Formula	Symmetry	Functional	Result	experiment
Eu2As2O7	C2/m	r²SCAN	heat of formation -2.20 eV per atom	-
NpCoSi	Pnma	r²SCAN	ρ 10.85 g/cm3; formation energy ΔEcp relative to the most competing phases -44 meV/atom; cohesive energy Ec 5.13 eV per atom; electronic density of states at the Fermi level N(EF) 0.62 per eV per atom	-
CsTlO2	R-3m	r2SCANh	heat of formation -1.01 eV per atom	-
FeVO4	P2/c	GGA-PBE	heat of formation -1.79 eV per atom	FeVO4 (P-1): formation enthalpy = -277.72 kcal/mol, or -2.0072 eV/atom (298 K)
Rb2SF6	Pc	r²SCAN	calculated Eg 5.22 eV	-
KGaH4	Pnma	r²SCAN	mean atomic volume 14.8 Å3/atom	volume = 15.26 Å³/atom (diffraction)
ZrTc2Te	Fm-3m	HSE	calculated Eg 0.00 eV	-
HPO2F2	Cmc21	rev-vdW-DF2	heat of formation -2.08 eV per atom	-